Computed values

PBEsol predicts that ordered PbHgS1.5Se0.5 [No. 156] (4.5 GPa) has an electron effective mass of 0.14 m_e.

LDA gives B2Te5 [No. 87] a directionally averaged hole effective mass (harmonic mean) of 0.292 m_e, an arithmetic mean of the Voigt and Reuss shear moduli of 27.10 GPa, a Young's modulus (Voigt–Reuss–Hill average) of 63.14 GPa, a C11 of 64.86 GPa and a C12 of -1.79 GPa.

PBE+D3(BJ) predicts that LiAlH4 [I41/a] (+2% uniaxial strain along [001]) has a theoretical minimum direct band gap of 3.829 eV.

PBEsol predicts that VNbO4 [No. 109] ((001)-layered antiferromagnetic order) (remark: doubtful) has a D(E) averaged from about 0.4 eV below to about 0.4 eV above EF of 0.536 states/eV per atom.

SevenNet-l3i5+D3(BJ) (machine-learned potential) gives HgBrI [No. 115] a volume of 37.5 Å³ per atom.

r²SCAN gives VBGe2 [No. 160] a theoretical band gap of 0.00 eV.

PBE+D3(BJ) predicts that alpha-NaS [P-62m] has a theoretical minimum direct band gap of 1.675 eV.

LDA+SOC predicts that a sheet of TaMoSeTe3 (εyy = +2%, other strain components zero, y in-plane and ⊥ shortest lattice vector) (remark: doubtful) has a work function of 5.20 eV.

r²SCAN gives MnSe2O6 [No. 14] a magnetic moment per atom of 0.33 μB per atom.

PBE+D3 gives As [R-3m] a volume of 20.1 Å³ per atom. Experiment gives As (Cmce) a volume of 22.43 Å³/atom (diffraction).

PET-MAD-S 1.6 (machine-learned potential) predicts that Li2AgHF2 [No. 164] (remark: without LO-TO splitting) has a highest Γ-point phonon frequency of 1010 cm^-1.

PET-OMAD-S (machine-learned potential) predicts that scheelite-type HfSiO4 [I41/a] has a volume of 9.6 Å³ per atom. Measurements on HfSiO4 (I41/amd) find a volume of 10.73 Å³/atom (diffraction).

PET-OMat-S (machine-learned potential) predicts that ordered Sn0.5Ge0.5C3 [No. 111] has a C44 of 152.0 GPa, a Poisson's ratio νH in the Hill approximation of 0.237, a hardness (Vickers, empirical estimate) of 20.89 GPa, a longitudinal wave velocity of the polycrystalline aggregate of 8.395 km s⁻¹, a transverse elastic wave velocity in the polycrystal of 4.927 km s⁻¹ and an elastic Debye temperature θD of 765.3 K.

r²SCAN predicts that RbMnPbF7 [Cmcm] has a max. atomic spin moment ms of 4.510 μ_B.

WC gives a sheet of CoNiO4 (-2% uniaxial strain along a shortest lattice vector) a D(E) averaged from about 0.2 eV below to about 0.2 eV above EF of 0.453 states/eV per atom, a spin polarization near the Fermi level of -94.23 %, a max. atomic spin moment ms of 0.752 μ_B, an elastic strain energy of 3.802 meV/atom and a uniaxial membrane stress (negative in compression) of -2.708 N/m.

PBE predicts that Al5N3As2 [No. 119] has an enthalpy of formation of -0.72 eV per atom.

MACE-MPA-0 (machine-learned potential) gives hafnium(IV) nitride [No. 227] (remark: without LO-TO splitting) a highest Γ-point phonon frequency of 691 cm^-1.

LDA+SOC predicts that ordered W0.5Mo0.5Te2 [No. 11] has a D(E) averaged from about 0.4 eV below to about 0.4 eV above EF of 0.345 states/eV per atom.

SevenNet-l3i5 (machine-learned potential) predicts that CoMnV2O7 [C2] has an arithmetic mean of the Voigt and Reuss shear moduli of 28.13 GPa and a Young's modulus (Voigt–Reuss–Hill average) of 77.07 GPa.

r²SCAN predicts that PbSnSSe [No. 38] has an a-axis length of 4.271 Å, a lattice constant b of 4.228 Å, a c lattice constant of 11.99 Å, a ρ_calc of 6.700 g/cc, a mean nearest-neighbour (NN) spacing of 2.693 Å and a shortest Pb–neighbor distance in the first coordination shell of 2.729 Å.

SevenNet-l3i5 (machine-learned potential) predicts that VCo2PtSi2 [No. 11] has a B0 of 205 GPa.

PET-OMAD-S (machine-learned potential) gives ZB indium phosphide a volume of 25.4 Å³ per atom. Experiment gives it a volume of 25.27 Å³/atom (diffraction).

LDA gives ordered In0.5Ga1.5NAs [No. 38] a volume of 17.1 Å³ per atom.

RPBE gives α-gallium ((001) biaxial strain, ε = -3.6%) a lowest zone-centre optic mode frequency (negative when imaginary) of 82.58 cm^-1.